PtAgCuZn (space group Pmm2), (110) surface, 6.7 Å film by optB86b-vdW -> electronic DOS in a window of about ±0.2 eV centered on the Fermi energy 0.431 states/eV per atom
Cd$_3$Al$_2$SnO$_8$ (space group Cm) by MACE-MPA-0 (machine-learned potential) -> bulk modulus K 141 GPa
Na$_3$In (space group I4/mmm) by PBEsol -> electronic DOS in a window of about ±0.2 eV centered on the Fermi energy 0.546 states/eV per atom, mean carrier speed at the Fermi energy 5.787 10⁵ m/s
B1 hafnium carbide by PBE -> electronic DOS in a window of about ±0.4 eV centered on the Fermi energy 0.138 states/eV per atom
Ca$_3$BN$_3$ (space group P4/mmm), nitrogen-site silicon (Si$_{N}$) (next to 1 B), 1 in every 12 substituted by PBEsol -> unit cell dimension a 3.565 Å, cell length c 8.312 Å, mean shortest interatomic distance from the doping site 1.811 Å, ΔV$_{atom}$/V$_{atom}$ 5.678 %
NaAg4Cl5 (space group P-1) by PBE -> unit cell dimension a 4.003 Å, unit-cell edge length b 6.865 Å, cell length c 8.876 Å, crystal density 4.719 g/cm^3, average nearest-neighbor distance ⟨d$_{NN}$⟩ 2.797 Å, mean separation ⟨d⟩ between sodium and its 6 closest neighbors 2.839 Å
ordered CdS$_{0.5}$Se$_{0.5}$ (space group P3m1) by SCAN -> calculated widest DOS gap near the Fermi level E$_F$ 1.084 eV, calculated electronic gap between occupied and empty levels 1.084 eV
ordered Mg$_{0.2}$Cd$_{0.8}$Se (space group R3m) by PET-OMat-S (machine-learned potential) -> average volume per atom 29 Å^3/atom
Ge$_5$Sn (space group P3m1), (11$\bar{2}$0) facet, H-passivated thin film, t = 4.1 Å by PBEsol -> E$_{vac}$ − E$_{CBM}$ 3.2 eV
RePtS$_2$Te$_2$ (space group Imm2) by PBE -> electronic DOS in a window of about ±0.4 eV centered on the Fermi energy 0.464 states/eV per atom
osbornite (titanium nitride), (110) facet, slab thickness = 6.0 Å by WC -> electronic DOS in a window of about ±0.2 eV centered on the Fermi energy 0.542 states/eV per atom
SnO2 (space group P3221), (0001) surface, 8.3 Å film by PBE (remark: doubtful: it includes the strain energy of another functional's geometry) -> γ$_{surf}$ 0.6 J m-2
NbSSe (space group P6$_3$mc), 2D slab, 3 ML by r2SCAN (remark: doubtful) -> vacuum work function 5.8 eV
bcc iron (space group Im$\bar{3}$m) by PBEsol -> magnetic moment per atom 2.2 μB per atom [observed: saturation moment per atom = 2.22 μB (bulk)]
ordered SnTeS$_{0.5}$Se$_{0.5}$ (space group Cm) by PBE+D3(BJ) -> calculated electronic band gap 0.0 eV
Eu$_3$Zn$_6$AsP$_5$ (space group P31m) by MACE-MPA-0 (machine-learned potential) -> enthalpy of formation -0.7 eV atom⁻¹
CuTaO$_3$ (space group Cmcm), neutral oxygen vacancy (V$_{O}$) (2-fold site), supercell of 30 atoms by PBE -> calculated widest DOS gap near the Fermi level E$_F$ 1.317 eV, calculated electronic gap between occupied and empty levels 1.317 eV [observed: undoped CuTaO3 (R-3c): band gap = 2.23 eV (powder, diffuse reflectance)]
molybdenum mononitride (MoN) (space group P6$_3$/mmc), nitrogen-site oxygen (O$_{N}$), 1 in every 16 substituted by PBE -> electronic DOS in a window of about ±0.4 eV centered on the Fermi energy 0.478 states/eV per atom
zirconium nitride (ZrN) (space group P6$_3$/mmc), (10$\bar{1}$0) facet, slab thickness = 5.5 Å by PBEsol -> γ$_{surf}$ 2.3 J m-2
RbMnSb (space group P4/nmm), manganese-site zinc (Zn$_{Mn}$), -1.5% biaxial strain in the (001) plane (indexed on the ordered cell), 1 in 8 by PET-OMat-S (machine-learned potential) -> substitutional energy -0.8 eV
B2 PdAl (space group Pm-3m), (110) surface, 6.5 Å film by PBEsol -> electronic DOS in a window of about ±0.2 eV centered on the Fermi energy 0.444 states/eV per atom
ordered Ga$_{0.5}$Al$_{0.5}$As (space group Pmn2$_1$), (110) facet, slab thickness = 3.6 Å by PBEsol -> VBM depth below vacuum 5.1 eV
BiSb$_3$Se$_4$Te$_2$, neutral selenium vacancy (V$_{Se}$) (site 3 of 4) in a sheet, 20-atom cell, μ$_i$ = μ$_i$(pure element) by PBE (remark: doubtful: it includes the strain energy of another functional's geometry) -> defect formation enthalpy ΔH$_f$ 1.3 eV
Li2MgPb (space group P63/mmc) by PET-OMat-S (machine-learned potential) -> enthalpy of formation -0.2 eV atom⁻¹
CdAl$_2$, (100) thin film, slab thickness ca. 7 Å, Miller indices {110} referred to the underlying cubic lattice by PBE -> vacuum work function 4.0 eV
pyrite-type nickel diarsenide (space group Pa$\bar{3}$), (001) facet, slab thickness = 8.7 Å by r2SCAN (remark: doubtful: it includes the strain energy of another functional's geometry) -> γ$_{surf}$ 0.8 J m-2
HfZr$_5$N$_6$ (space group P$\bar{1}$), zirconium-site titanium (Ti$_{Zr}$) (site 2 of 3), 1 in every 10 substituted by PBEsol -> electronic DOS in a window of about ±0.4 eV centered on the Fermi energy 0.332 states/eV per atom
ScAl2GaO6 (space group R3), neutral Sc-on-Ga antisite, 40-atom cell, from the pure elements by PET-OMat-S (machine-learned potential) -> defect formation enthalpy ΔH$_f$ -4.1 eV
Ca$_4$As$_2$Se (space group P$\bar{6}$m2) by HSE06@PBE -> calculated electronic band gap 1.8 eV
6H-cadmium iodide (space group P$\bar{3}$m1) by PBE+D3(BJ) -> unit cell dimension a 4.241 Å, cell length c 20.50 Å, crystal density 5.712 g/cm^3, average nearest-neighbor distance ⟨d$_{NN}$⟩ 2.998 Å, mean interlayer distance 6.835 Å [observed: a = 4.24, c = 20.52 Å (P-3m1 polytype with c = 20.52 A); CdI2 (α (C6), P-3m1): density = 5.67 g/cm³]
Ge2SiC (space group P3m1) by PBE -> average volume per atom 17 Å^3/atom
InPbTe2 (space group R-3m), Cl substituting for Te, 25% Cl by PBE -> unit cell dimension a 4.534 Å, cell length c 22.85 Å, mean distance between the dopant and its 6 nearest neighbours 3.247 Å, ΔV$_{atom}$/V$_{atom}$ 2.159 %